First-principles data

Formula	Symmetry	Case	Theory	Remark	Result	experiment
Ba4Mn3TiO12	R-3m	(01-12) surface	DFT (r2SCAN)	-	adsorption energy of atomic hydrogen on a surface anion -1.26 eV	-
Os2Si2Y	I4/mmm, #139	-	DFT (r2SCAN)	-	density 10.46 g cm⁻³; energy relative to the most stable decomposition products -99 meV per atom; cohesive energy (E_coh) 6.72 eV atom⁻¹; DOS at E_F 0.52 per eV per atom	-
Pd13Sn2	P-1, #2	-	RPBE	on (−113)	double-layer capacitance (RPBE) 15.3 μF/cm²; potential of zero charge (RPBE) 0.13 V	-
monoclinic HfO2	P21/c, #14	aluminum in an interstitial position (Al(i))	the study of a defect (r2SCAN, against HSE06's band edges)	-	E_form (mid-gap Fermi level, growth conditions favoring the defect) 0.09 eV; midgap interstitial formation energy E_form relative to the elemental phase -0.26 eV	-
spinel CoCr2O4	-	transition: Curie	HSE06 fit to orders	-	Weiss temperature θ from exchange constants fitted to HSE06 spin-configuration energies -288 K	Curie-Weiss temperature = -650 K (spinel)
AgInTe2	P-4m2, #115	-	hybrid DFT (HSE06)	-	theoretical E_gap 0.69 eV	AgInTe2 (I-42d): band gap = 0.99 eV (300 K, indirect, absorption)
CdGeO3	C2/c	-	hybrid DFT (HSE06)	-	theoretical E_gap 3.26 eV	-
Si3Yb	I4/mmm, #139	-	DFT (r2SCAN)	-	theoretical E_gap 0.00 eV	-
BaC2F2O6Pb2	R-3m, #166	-	r2SCAN+rVV10	-	density 6.65 g cm⁻³; energy relative to the most stable decomposition products -27 meV per atom; cohesive energy (E_coh) 5.47 eV atom⁻¹	-
Cu8MnAl15O32	C2/m	-	r2SCAN+U	the magnetic order is undecided	highest magnetic moment on any atom 2.70 μ_B; magnetization 0.09 T; abs((N_↑ − N_↓)/(N_↑ + N_↓)) at E_F 100 %; energetic preference for ferromagnetism over the lowest-lying alternative ordering -4 meV per magnetic atom	-
NiOsSb4	P2/m	(110) surface	r2SCAN+rVV10	-	E_vac − E_F 4.79 eV	-
Al3Cu6Zn	P3m1, #156	(11-22) surface	DFT (r2SCAN)	perhaps lowered by a distortion	surface energy per unit area 0.52 J m-2	-
AlO6Ta2	P42/mnm, #136	(110) surface	r2SCAN+rVV10	-	VBM depth below vacuum 4.58 eV	-
IrMoO6	P21/c, #14	-	DFT (r2SCAN)	-	ΔH_f -1.27 eV atom⁻¹	-
Cr2Ge2NNd	P4/mmm, #123	-	DFT (r2SCAN)	-	K_0 122 GPa	-
rutile O2Ti	P42/mnm, #136	-	r2SCAN+U	-	average volume per atom 10.4 Å3/atom	volume = 10.38 Å³/atom (diffraction)
CaGe2Ru2	I4/mmm, #139	-	DFT (r2SCAN)	-	ΔH_f -0.56 eV atom⁻¹	-
Be2CuGaTe4	I-4, #82	-	hybrid DFT (HSE06)	-	theoretical minimum direct energy gap 1.84 eV	-
Sc2Ti2N3	C2/m	-	DFT (r2SCAN)	-	particle elongation (Gibbs–Wulff construction) 1.18; degree of flatness of the equilibrium particle shape 1.01; Wulff area fraction of the main facet family 69 %; area-averaged γ of the equilibrium crystal shape (ECS) 1.636 J m-2; 5 nm particle formation energy -1.650 eV atom⁻¹; Wulff crystal sphericity 0.82	-
SnTa8	Immm, #71	-	DFT (r2SCAN)	-	ΔH_f -0.02 eV atom⁻¹	-
BaPd2Bi	Pnma	-	DFT (r2SCAN)	-	ΔH_f -0.68 eV atom⁻¹	-
AlAu3Sc4	R-3m, #166	-	r2SCAN+rVV10	-	net magnetic moment μ 0.00 μB per atom	-
Ba7O19Ti6	C2/m, #12	-	DFT (r2SCAN)	-	K_0 107 GPa	-
Ag3Se3Sm	R-3, #148	-	DFT (r2SCAN)	-	average volume per atom 24.3 Å3/atom	-
CuGePS	Pca21, #29	-	DD-r2SCANH with spin-orbit coupling	-	theoretical E_gap 1.09 eV	-
IrSiTa	Pnma, #62	-	DFT (r2SCAN)	-	H adsorption energy (r2SCAN) -0.74 eV	-
AgMg2AlSe4	I-42m	pair: Ag Mg	a learned potential, in random cells that it relaxed and DFT didn't	-	ordering energy ΔE_ord from a machine-learned interatomic potential, in cells optimised with that potential and not with DFT 33 meV per atom	-
pyrochlore Cd2O7Ta2	-	-	r2SCAN+rVV10	-	density 8.35 g cm⁻³; energy relative to the most stable decomposition products -22 meV per atom; cohesive energy (E_coh) 6.11 eV atom⁻¹	-
Ba3O7Zr2	I4/mmm, #139	-	r2SCAN+rVV10	-	theoretical E_gap 3.72 eV	-
Zr5Sb3	P63/mcm	(11-22) surface	r2SCAN+rVV10	-	E_vac − E_F 3.76 eV	-
O8RbV4	I4/m, #87	-	DFT (r2SCAN)	-	net magnetic moment μ 0.38 μB per atom	-
Gd3O16V4Y	C222, #21	neutral missing vanadium atom (Va(V))	r2SCAN+U	-	change in total supercell magnetisation on introducing a vacancy -1 μ_B	-